First-principles data

PBE+U run on Li4TiV3O8 (P-1, No. 2) finished: net spin moment = 0.19 μB per atom
rVV10 run on MnIrO4 (P2_1, No. 4), keeping the MnCoO4 lattice finished: net spin moment = 0.35 μB per atom
PBEsol+SOC run on Ba2PdNiSb2 (P-6m2, No. 187) finished: net spin moment = 0.05 μB per atom
PBEsol+SOC run on CoPt2Ni8 (C2/m, No. 12) finished: net spin moment = 0.67 μB per atom
DFT-LDA run on Cs2MnF6 (P-3m1), -2% biaxial strain in the (0001) plane finished: net spin moment = 0.33 μB per atom
BEEF-vdW run on V2CoMg (F-43m, No. 216) finished: net spin moment = 0.74 μB per atom
HSE run on CaCoOS (Cmc2_1, No. 36) finished: net spin moment = 0.00 μB per atom
GGA-PBEsol run on TaW4CrN6 (P-6m2) finished: net spin moment = 0.04 μB per atom
r²SCAN run on ErPdAs (F-43m, No. 216), keeping the ErPdSb lattice finished: net spin moment = 0.97 μB per atom
rev-vdW-DF2+SOC run on VPt2S6 (P-3m1, No. 164) finished: net spin moment = 0.12 μB per atom
r²SCAN-L run on MnS2 (manganese disulphide) (P-3m1, No. 164) finished: net spin moment = 0.99 μB per atom
HSE12s run on Fe5Ni6Sn (C2/m, No. 12) finished: net spin moment = 1.74 μB per atom
MS1 run on CrCo2PdN (P4/mmm, No. 123) finished: net spin moment = 1.21 μB per atom
BLYP run on CrZr2NbN4 (C2/m) finished: net spin moment = 0.26 μB per atom
MS-B86bl run on corundum-type vanadium trioxide, +1% (11-20) biaxial strain, out-of-plane dimension fixed finished: net spin moment = 0.80 μB per atom
GGA-PBEsol run on Pd3PtNi6 (Pm, No. 6), Pm atomic arrangement with 18% mixed pairs finished: net spin moment = 0.54 μB per atom
HSE run on Cr2AsTe6 (P-31m, No. 162), keeping the Cr2SbTe6 lattice finished: net spin moment = 0.40 μB per atom
HSE run on Mn2CrGeS6 (R3, No. 146), uniaxially strained by +4.5% along [0001], zero transverse strain finished: net spin moment = 1.03 μB per atom
GGA-PBEsol run on Mo3MnSn2C2 (P3m1, No. 156) finished: net spin moment = 0.12 μB per atom
GGA-PBEsol run on CsEuTe2 (P6_3/mmc, No. 194), +2.4% uniaxial deformation along [0001] finished: net spin moment = 1.53 μB per atom
r²SCAN run on Fe5B2Si (I4/mcm), at 6 GPa finished: net spin moment = 1.31 μB per atom; vs expt.: Fe5B2Si (I4/mcm): net moment = 1.13 μB/atom (at 5 K, from the magnetisation in 5 T, on a polycrystal)
vdW-DF-cx run on TiMnTe4 (P-3m1, No. 164), biaxially strained by +3% in the (0001) plane finished: net spin moment = 0.49 μB per atom
TM run on MoMnFeZn (F-43m, No. 216), keeping the MoMnFeAl lattice finished: net spin moment = 0.23 μB per atom
v2-sregTM run on K3MoTe4 (I-43m, No. 217) finished: net spin moment = 0.12 μB per atom
GGA-PBEsol run on LiVC2O6 (R-3, No. 148) finished: net spin moment = 0.20 μB per atom
HISS run on Mn2Co3Ge (P6_3/mmc, No. 194) finished: net spin moment = 2.20 μB per atom
HSE run on La2CoSn (Pnma, No. 62) finished: net spin moment = 0.23 μB per atom
r²SCAN run on Mo2TaVSe8 (Pmm2, No. 25) finished: net spin moment = 0.07 μB per atom
GGA-PBEsol run on MnFe (Pm-3m, No. 221) finished: net spin moment = 1.53 μB per atom
HSE run on IrCo3Ni (Imm2, No. 44), biaxially strained by -2% in the (010) plane finished: net spin moment = 0.00 μB per atom
DFT-LDA run on CrCu3 (Pmmn, No. 59) (remark: not the ground state) finished: net spin moment = 0.84 μB per atom
HSE run on CaCrIrGe2 (I-4m2, No. 119) finished: net spin moment = 0.61 μB per atom